r2SCAN gives BaCr7O12 (Im-3) a largest atomic spin magnetic moment of 3.010 Bohr magnetons. r2SCAN predicts that α-manganese telluride (P6_3/mmc) (-4.5% uniaxial strain parallel to [0001]) has a largest atomic spin magnetic moment of 4.221 Bohr magnetons. Experimentally, unstrained MnTe (P63/mmc) has an ordered moment of 4.35 μB (single crystal, for Mn, single-crystal neutron diffraction at 90 K). PBE+U gives Cs6TiVO7 (Pc) a largest atomic spin magnetic moment of 0.950 Bohr magnetons. PBE+U gives Rb2MnO3 (Cmce) a largest atomic spin magnetic moment of 3.120 Bohr magnetons. PBE+U predicts that CsFeAlF6 (Imma) has a largest atomic spin magnetic moment of 3.790 Bohr magnetons. PBEsol predicts that BaSrFeBiO6 (F-43m) ((001) plane strained biaxially by +3.6%, remaining dimensions unchanged) (remark: not the ground state) has a largest atomic spin magnetic moment of 2.548 Bohr magnetons and an average of the two in-plane principal stresses (tension taken as positive) of 9.560 GPa. PBE+U gives CrVO3F2 (Cmcm) a largest atomic spin magnetic moment of 2.910 Bohr magnetons. PBE+U predicts that Rb2CrGe3O9 (R3) has a largest atomic spin magnetic moment of 2.120 Bohr magnetons.